PET-OMat-S (machine-learned potential) run on Au2P3 (#12), Pd substitutional on Au (Pd_{Au}) (2-fold site), 1 in every 12 substituted finished: substitution energy = -0.25 eV
r2SCAN meta-GGA run on Sb8TeS11, sheet (remark: doubtful: it includes the strain energy of another functional's geometry) finished: formation energy = -0.21 eV per atom
PET-OMAD-S (machine-learned potential) run on Sc3AlN4 (#221) finished: elastic Debye temperature = 935.1 K
WC run on LaPt2GeSi (#129) finished: density of states within about 0.4 eV of the Fermi level = 0.516 states/eV per atom
DFT (PBEsol) run on InAlO3 (#155) finished: volume = 10.7 Å³ per atom
MACE-MPA-0 (machine-learned potential) run on SnSi3 (#31), neutral missing Sn atom (v_{Sn}), Sn-rich environment, 32 atoms per supercell finished: formation energy = 2.16 eV
PW91 run on Ti2HfCN2 (I4/mmm), (110) surface, 8.8 Å film (remark: doubtful: it includes the strain energy of another functional's geometry) finished: surface energy = 1.15 J/m²
LDA (VWN) run on L10 NiPt (#123), (110) surface, 5.8 Å thick finished: calculated band gap = 0.00 eV [experiment: bulk Pt0.5Ni0.5 (alloy, disordered fcc, Fm-3m): band gap = 0 eV (a metal, no gap)]
CHGNet 0.3.0+D3(BJ) (machine-learned potential) run on WMoO4 (Cm), sheet, 3 layers finished: cleavage energy = 0.63 J/m²
r²SCAN+D3(BJ)-ATM run on GaTeCl (Pnnm), sheet, 1 layer finished: electron affinity = 4.11 eV
DFT (PBEsol) run on L12 CuAu3 finished: mean Fermi velocity = 8.959 10⁵ m/s
DFT (PBEsol) run on AgCu5Sn2 (#38) finished: bulk modulus = 122 GPa
GLLB-SC run on γ-P3N5 (Imm2) (remark: doubtful) finished: hole mass (harmonic mean over directions) = 1.040 m_e
r2SCAN meta-GGA run on Ca2Pd3Ge (#166), neutral missing Ge atom (v_{Ge}), 24-atom supercell, elemental reference states finished: formation energy = 2.66 eV
PBEsol+D3(BJ) run on hexagonal lanthanum oxysulphide, (10-11) surface, 12.4 Å thick finished: ionization potential = 4.83 eV
PET-OMat-S (machine-learned potential) run on Hf2Ta3CN4 (#8) finished: formation energy = -1.21 eV per atom
DFT (PBEsol) run on MgZn2S2Se (#156), neutral interstitial Se (Se_{i}), supercell of 24 atoms finished: largest shift of a host atom = 0.936 Å
DFT (PBEsol) run on RbC2N3 (#57), neutral missing Rb atom (v_{Rb}), supercell of 24 atoms finished: mean outward shift of the defect site's first shell of neighbours = 0.224 Å, largest shift of a host atom = 0.479 Å
DFT (PBEsol) run on Hf2TiMoC4 (#12), (010) surface, 6.3 Å thick finished: work function = 3.76 eV
PBE+D3(BJ) run on Sn2S3Se (#6), isolated sheet, number of layers: 1 finished: mean distance to the nearest neighbour = 2.607 Å, height between the outermost atoms = 3.115 Å, lattice constant a = 3.707 Å, lattice constant b = 6.411 Å
DFT (PBEsol) run on AlGaP2 (#123), neutral Al on the P site (Al_{P}) (next to 4 Al and 2 Ga), 32-atom supercell, elemental reference states finished: formation energy = 1.32 eV
DFT (PBEsol) run on filled skutterudite LaFe4Sb12, Co substitutional on Fe (Co_{Fe}), Co doping level: 25% (remark: doubtful: the average over energy may be far from the value at the Fermi level itself, and can even change the other way) finished: density of states within about 0.4 eV of the Fermi level = 0.157 states/eV per atom
r²SCAN+rVV10 run on SnPb3Te4 (#221) finished: formation energy = -0.43 eV per atom
DFT (PBE) run on SnGe2SeTe2 (#156), (11-20) surface, 8.4 Å thick finished: calculated band gap = 0.53 eV
r2SCAN meta-GGA run on tetragonal YOCl (P4/nmm), (100) surface, 9.8 Å film (remark: doubtful: it includes the strain energy of another functional's geometry) finished: surface energy = 0.89 J/m²
PBEsol+D3 run on BiGaO3 (#161), (11-20) surface, 11.0 Å thick finished: electron affinity = 4.09 eV
PET-OMat-S (machine-learned potential) run on Au2Cu5 (#12) finished: bulk modulus = 135 GPa
DFT (PBEsol) run on L10 NiCu (#123), (110) surface, 14.0 Å thick finished: mean distance to the nearest neighbour = 2.447 Å, distance between the film's outermost nuclei = 12.22 Å, shortest distance between two atoms = 2.406 Å
DFT (PBE) run on NbWAl10 (P312), neutral Al vacancy (site 3 of 5), 36-atom cell finished: mean outward shift of the defect site's first shell of neighbours = -0.023 Å, largest shift of a host atom = 0.131 Å
EAM (force field) run on PtNiCu2 (#25), (110) surface, 6.3 Å thick finished: surface energy = 2.11 J/m²
HSE06@PBE run on Al2O3 (aluminum(III) oxide) (#160) finished: calculated band gap = 5.71 eV [experiment: Al2O3 (R-3c): band gap = 8.8 eV]
SevenNet-0 (machine-learned potential) run on Na3PN2O6 (#44) finished: elastic Debye temperature = 246.7 K